Simulation summary

- Al2TeSe2 (I41md, tetragonal): r²SCAN+rVV10 (remark: without LO-TO splitting) highest Γ-point phonon frequency 435 cm⁻¹
- SrAg2Si2 (I4/mmm, tetragonal): r²SCAN (remark: without LO-TO splitting) highest Γ-point phonon frequency 403 cm⁻¹
- SrCa3Sn2 (Pmc21, orthorhombic): r²SCAN (remark: without LO-TO splitting) highest Γ-point phonon frequency 204 cm⁻¹
- V2Se9 (C2/c): r²SCAN+rVV10 (remark: without LO-TO splitting) highest Γ-point phonon frequency 345 cm⁻¹
- Ba3BiO3Cl3 (Pnma, orthorhombic): r²SCAN+rVV10 (remark: without LO-TO splitting) highest Γ-point phonon frequency 616 cm⁻¹
- Mn2FeSbO6 (P21/c, monoclinic): r²SCAN+U (remark: without LO-TO splitting) highest Γ-point phonon frequency 707 cm⁻¹
- PdSeO3 (P21/m): r²SCAN+rVV10 (remark: without LO-TO splitting) highest Γ-point phonon frequency 780 cm⁻¹
- MgTi2O4 (Imma, orthorhombic): r²SCAN+U (remark: without LO-TO splitting) highest Γ-point phonon frequency 685 cm⁻¹
- TmCrO4 (I4122, tetragonal): r²SCAN+U (remark: without LO-TO splitting) highest Γ-point phonon frequency 908 cm⁻¹
- RbTiBr3 (P-1, triclinic): r²SCAN+U+rVV10 (remark: without LO-TO splitting) highest Γ-point phonon frequency 253 cm⁻¹
- GaSe2 (Pm): r²SCAN+rVV10 (remark: has imaginary modes; without LO-TO splitting) highest Γ-point phonon frequency 291 cm⁻¹
- Ba2ErCl7 (P21/c, monoclinic): r²SCAN+rVV10 (remark: without LO-TO splitting) highest Γ-point phonon frequency 267 cm⁻¹
- SrRu2O6 (P-31m, trigonal): r²SCAN (remark: without LO-TO splitting) highest Γ-point phonon frequency 650 cm⁻¹; vs measured: highest zone-centre phonon = 632.5 cm⁻¹ (layered hexagonal, Ru honeycomb, powder, 300 K, polarized Raman)
- TiCu2 (Cmcm, orthorhombic): r²SCAN (remark: without LO-TO splitting) highest Γ-point phonon frequency 276 cm⁻¹
- Ba2Ni(OH)6 (P21/c, monoclinic): r²SCAN+U (remark: without LO-TO splitting) highest Γ-point phonon frequency 3732 cm⁻¹
- Pd5InP (P4/mmm, tetragonal): r²SCAN (remark: without LO-TO splitting) highest Γ-point phonon frequency 321 cm⁻¹